Simulation summary

Ga4SnSb2Te (I-42m) was studied in r2SCAN+rVV10, where its computed energy band gap equals 0.42 eV.
Within TASK, NbV₃O₁₀ (P4̄m2) is found to have a computed energy band gap of 1.78 eV.
Within HSE06, Ba5Bi2O2 (Ima2) is found to have a computed energy band gap of 1.48 eV.
Ca₂Pd₃Ge (R3̄m) was studied in r2SCAN, where its computed energy band gap equals 0.00 eV.
Within r2SCAN+rVV10, SrSn₃Se₄ (Pm3̄m) is found to have a computed energy band gap of 0.00 eV.
Within HSE06, HgBe₂Te₃ (Cc) is found to have a computed energy band gap of 2.13 eV.
ThNCl (P4/nmm) was studied in HSE06, where its computed energy band gap equals 3.54 eV. In experiments on ThNCl (P4/nmm), the band gap is 3.79 eV (UV-vis diffuse reflectance).
Within HSE06, TiSn₇O₁₆ (Immm) is found to have a computed energy band gap of 3.48 eV.
Within r2SCAN, Ti2Ta2C3 (R-3m) is found to have a computed energy band gap of 0.00 eV.
Within r2SCAN, PrRhGe (Pnma) (remark: 4f levels left out) is found to have a computed energy band gap of 0.00 eV.
BeAl2S4 (I-42m) was studied in r2SCAN, where its computed energy band gap equals 3.44 eV.
Within HSE06, rock-salt CaTe (Fm-3m) is found to have a computed energy band gap of 2.33 eV. As measured, CaTe (Fm-3m) has an optical gap of 4.1 eV.
α-LiAlO₂ was studied in HSE06, where its computed energy band gap equals 8.47 eV.
Ni2GeO4 (Fd-3m) was studied in HSE06, where its computed energy band gap equals 3.88 eV.
Na₂CrO₄ (Cmcm) was studied in HSE06, where its computed energy band gap equals 4.27 eV.
Within HSE06+D3, BiSnO₂Br (I4mm) is found to have a computed energy band gap of 2.07 eV.
Within HSE06, LaP₇ (P2₁/c) is found to have a computed energy band gap of 1.42 eV.
olivine-type CaCoGeO₄ was studied in r2SCAN+U, where its computed energy band gap equals 2.97 eV.
Within r2SCAN0, AlTa₂O₆ (Cmmm) is found to have a computed energy band gap of 2.25 eV.
Within rev-vdW-DF2, Ho₂O₂(CN₂) (P3̄m1) (remark: 4f levels left out) is found to have a computed energy band gap of 3.78 eV.
CsSb2S4 (P-1) was studied in HSE06, where its computed energy band gap equals 1.92 eV. As measured, it has a band gap of 2.05 eV (experimental gap quoted from McCarthy and Kanatzidis).
Within r2SCAN+U, Magnéli phase V₈O₁₅ is found to have a computed energy band gap of 0.00 eV.
AgAl3As2Te2 (P-4m2) was studied in HSE06, where its computed energy band gap equals 1.56 eV.
Within DD-r2SCANH with spin-orbit coupling, MgBeTe₂ (I4̄2d) is found to have a computed energy band gap of 3.09 eV.
Within HSE06, orthorhombic DyAlO₃ (remark: 4f levels left out) is found to have a computed energy band gap of 7.47 eV.
Ag₂GaBSe₄ (I4̄) was studied in HSE06, where its computed energy band gap equals 1.92 eV.
YPd (Pnma) was studied in r2SCAN, where its computed energy band gap equals 0.00 eV.
matlockite-type SmOCl was studied in r2SCAN (remark: 4f levels left out), where its computed energy band gap equals 5.34 eV. Experimentally, it has an optical gap of 4.74 eV (tetragonal layered, DyOCl-type, powder, diffuse reflectance spectroscopy).
Fe5Ni4 (I4/mmm) was studied in r2SCAN, where its computed energy band gap equals 0.00 eV.
Within r2SCAN, Heusler Co₂TiSi is found to have a computed energy band gap of 0.00 eV.
Within HSE06, TlPdF₆ (P1̄) is found to have a computed energy band gap of 2.36 eV.
Within HSE06, CaPbTi₂O₆ (Amm2) is found to have a computed energy band gap of 3.86 eV.